{"formula": "BN", "sg": "P-6m2, hexagonal", "case": "under biaxial strain of +3% in the (0001) plane, other dimensions fixed", "xc": "rev-vdW-DF2", "average distance from each atom to its closest neighbor [Å]": 1.494, "minimum distance from B to its nearest neighbors [Å]": 1.494, "first-shell B bond distance (max.) [Å]": 1.494}
{"formula": "TaNi2", "sg": "I4/mmm", "case": "+2% uniaxial strain along [110], other dimensions held", "xc": "DFT (PBEsol)", "average distance from each atom to its closest neighbor [Å]": 2.567, "minimum distance from Ta to its nearest neighbors [Å]": 2.567, "first-shell Ta bond distance (max.) [Å]": 2.605}
{"formula": "RuC2", "sg": "Pmmn, orthorhombic", "case": "at the lattice parameters of RuB2", "xc": "DFT (PBEsol)", "average distance from each atom to its closest neighbor [Å]": 1.732, "C-site bond length averaged over the 3 nearest neighbours [Å]": 1.594}
{"formula": "B1 ZrN", "case": "uniaxial [110] strain of +1.5%, laterally clamped", "xc": "DFT (PBEsol)", "average distance from each atom to its closest neighbor [Å]": 2.276, "minimum distance from N to its nearest neighbors [Å]": 2.276, "first-shell N bond distance (max.) [Å]": 2.293}
{"formula": "body-centered cubic Mo", "case": "[110]–[001] shear strain: +2.25%", "xc": "DFT (PBEsol)", "average distance from each atom to its closest neighbor [Å]": 2.682, "minimum distance from Mo to its nearest neighbors [Å]": 2.682, "first-shell Mo bond distance (max.) [Å]": 2.740}
{"formula": "Li3As", "sg": "Fm-3m", "measured": "a = 6.214 Å (powder X-ray diffraction)", "xc": "r2SCAN meta-GGA", "remark": "doubtful", "average distance from each atom to its closest neighbor [Å]": 2.632, "lattice parameter a [Å]": 6.078, "As-site bond length averaged over the 8 nearest neighbours [Å]": 2.632}
{"formula": "CdSnSSe", "sg": "R3m, rhombohedral", "case": "at the lattice parameters of PbSnSSe", "xc": "DFT (PBEsol)", "average distance from each atom to its closest neighbor [Å]": 2.762, "Cd-site bond length averaged over the 6 nearest neighbours [Å]": 2.913}
{"formula": "CaRu2P2", "sg": "I4/mmm, tetragonal", "case": "at the lattice parameters of CaNi2P2", "xc": "DFT (PBEsol)", "average distance from each atom to its closest neighbor [Å]": 2.400, "Ru-site bond length averaged over the 4 nearest neighbours [Å]": 2.261}
{"formula": "InGaN2", "sg": "R3m, rhombohedral", "case": "uniaxial [0001] strain of +3%, laterally clamped", "xc": "DFT (PBEsol)", "average distance from each atom to its closest neighbor [Å]": 2.016, "minimum distance from Ga to its nearest neighbors [Å]": 1.954, "first-shell Ga bond distance (max.) [Å]": 2.036}
{"formula": "ferroelectric NaNO2", "case": "[010]–[100] shear strain: +1.5%", "xc": "r2SCAN meta-GGA", "average distance from each atom to its closest neighbor [Å]": 1.555, "first-shell Na bond distance (max.) [Å]": 2.549}
{"formula": "Pd3Ti", "sg": "Pm-3m, cubic", "case": "at the lattice parameters of Pd3Sn", "xc": "DFT (PBEsol)", "average distance from each atom to its closest neighbor [Å]": 2.810, "Ti-site bond length averaged over the 12 nearest neighbours [Å]": 2.810}
{"formula": "BaGe", "sg": "Cmcm, orthorhombic", "case": "at the lattice parameters of BaSi", "xc": "DFT (PBEsol)", "average distance from each atom to its closest neighbor [Å]": 2.942, "Ge-site bond length averaged over the 2 nearest neighbours [Å]": 2.552}
{"formula": "Ni2Ga3", "sg": "P-3m1, trigonal", "case": "under biaxial strain of +2% in the (0001) plane, other dimensions fixed", "xc": "DFT (PBEsol)", "average distance from each atom to its closest neighbor [Å]": 2.433, "minimum distance from Ga to its nearest neighbors [Å]": 2.428, "first-shell Ga bond distance (max.) [Å]": 2.937}
{"formula": "LiI", "sg": "P63mc", "case": "+1.5% shear strain between [11-20] and [0001]", "xc": "r2SCAN meta-GGA", "remark": "doubtful", "average distance from each atom to its closest neighbor [Å]": 2.762, "minimum distance from I to its nearest neighbors [Å]": 2.762}
{"formula": "rock-salt NaBr", "sg": "Fm-3m", "case": "-1.5% biaxial strain in the (110) plane, other dimensions held", "xc": "r2SCAN meta-GGA", "average distance from each atom to its closest neighbor [Å]": 2.921, "minimum distance from Br to its nearest neighbors [Å]": 2.921, "first-shell Br bond distance (max.) [Å]": 2.944}
{"formula": "MoTiN2", "sg": "R3m", "case": "on the lattice of HfTiN2", "xc": "DFT (PBEsol)", "average distance from each atom to its closest neighbor [Å]": 2.037, "Mo-site bond length averaged over the 4 nearest neighbours [Å]": 2.052}
{"formula": "Cs2HgO2", "sg": "I4/mmm, tetragonal", "measured": "a = 4.35, c = 14.51 Å (diffraction)", "xc": "r2SCAN meta-GGA", "average distance from each atom to its closest neighbor [Å]": 2.358, "lattice parameter a [Å]": 4.426, "c [Å]": 14.60, "Cs-site bond length averaged over the 5 nearest neighbours [Å]": 3.109}
{"formula": "AgAl4", "sg": "I4/mmm, tetragonal", "case": "at the lattice parameters of CuAl4", "xc": "DFT (PBEsol)", "average distance from each atom to its closest neighbor [Å]": 2.735, "Ag-site bond length averaged over the 12 nearest neighbours [Å]": 2.763}
{"formula": "SnS", "sg": "Fm-3m", "case": "on the lattice of PbS", "xc": "r2SCAN meta-GGA", "average distance from each atom to its closest neighbor [Å]": 2.987, "Sn-site bond length averaged over the 6 nearest neighbours [Å]": 2.987}
{"formula": "Ti2InB", "sg": "P63/mmc", "case": "on the lattice of Ti2InC", "xc": "DFT (PBEsol)", "average distance from each atom to its closest neighbor [Å]": 2.345, "B-site bond length averaged over the 6 nearest neighbours [Å]": 2.146}
{"formula": "ScY2AlN4", "sg": "Cmmm, orthorhombic", "case": "at the lattice parameters of ScIn2AlN4", "xc": "DFT (PBEsol)", "average distance from each atom to its closest neighbor [Å]": 2.206, "Y-site bond length averaged over the 6 nearest neighbours [Å]": 2.243}
{"formula": "WTiC", "sg": "I-4m2, tetragonal", "case": "at the lattice parameters of WMoC", "xc": "DFT (PBEsol)", "average distance from each atom to its closest neighbor [Å]": 2.001, "Ti-site bond length averaged over the 3 nearest neighbours [Å]": 2.104}
{"formula": "2H-SiC", "sg": "P63mc", "case": "+2.4% uniaxial strain along [0001], other dimensions held", "xc": "DFT (PBEsol)", "average distance from each atom to its closest neighbor [Å]": 1.893, "minimum distance from C to its nearest neighbors [Å]": 1.893, "first-shell C bond distance (max.) [Å]": 1.933}
{"formula": "K", "sg": "Fm-3m, cubic", "xc": "DFT (PBEsol)", "remark": "doubtful", "average distance from each atom to its closest neighbor [Å]": 4.648, "lattice parameter a [Å]": 6.574, "min. NN distance for K [Å]": 4.648}
{"formula": "NaInSe2", "sg": "R-3m, rhombohedral", "case": "under biaxial strain of +3.6% in the (0001) plane, other dimensions fixed", "xc": "DFT (PBEsol)", "average distance from each atom to its closest neighbor [Å]": 2.879, "minimum distance from In to its nearest neighbors [Å]": 2.810, "first-shell In bond distance (max.) [Å]": 2.810}
{"formula": "InAl2P2As", "sg": "I-4m2, tetragonal", "case": "at the lattice parameters of GaAl2P2As", "xc": "DFT (PBEsol)", "average distance from each atom to its closest neighbor [Å]": 2.359, "In-site bond length averaged over the 4 nearest neighbours [Å]": 2.467}
{"formula": "LuAuGe", "sg": "P6_3mc, hexagonal", "case": "under biaxial strain of +4.5% in the (0001) plane, other dimensions fixed", "xc": "DFT (PBEsol)", "average distance from each atom to its closest neighbor [Å]": 2.808, "minimum distance from Au to its nearest neighbors [Å]": 2.736, "first-shell Au bond distance (max.) [Å]": 2.953}
{"formula": "Ca2Pd2Mg", "sg": "Immm", "case": "on the lattice of Ca2Pd2Ag", "xc": "DFT (PBEsol)", "average distance from each atom to its closest neighbor [Å]": 2.778, "Mg-site bond length averaged over the 4 nearest neighbours [Å]": 2.686}
{"formula": "fcc Ir", "sg": "Fm-3m", "case": "+2.25% shear strain between [001] and [110]", "xc": "DFT (PBEsol)", "average distance from each atom to its closest neighbor [Å]": 2.687, "minimum distance from Ir to its nearest neighbors [Å]": 2.687, "first-shell Ir bond distance (max.) [Å]": 2.730}
{"formula": "SnAs", "sg": "I4mm, tetragonal", "case": "at the lattice parameters of SnP", "xc": "DFT (PBEsol)", "average distance from each atom to its closest neighbor [Å]": 2.668, "As-site bond length averaged over the 5 nearest neighbours [Å]": 2.708}
{"formula": "wurtzite ZnS", "sg": "P6_3mc, hexagonal", "case": "uniaxial [0001] strain of +2.4%, laterally clamped", "xc": "DFT (PBEsol)", "average distance from each atom to its closest neighbor [Å]": 2.332, "minimum distance from Zn to its nearest neighbors [Å]": 2.332, "first-shell Zn bond distance (max.) [Å]": 2.352}
{"formula": "ScAlN2", "sg": "R-3m, rhombohedral", "case": "[0001]–[11-20] shear strain: +3.38%", "xc": "DFT (PBEsol)", "average distance from each atom to its closest neighbor [Å]": 2.078, "minimum distance from Sc to its nearest neighbors [Å]": 2.165, "first-shell Sc bond distance (max.) [Å]": 2.213}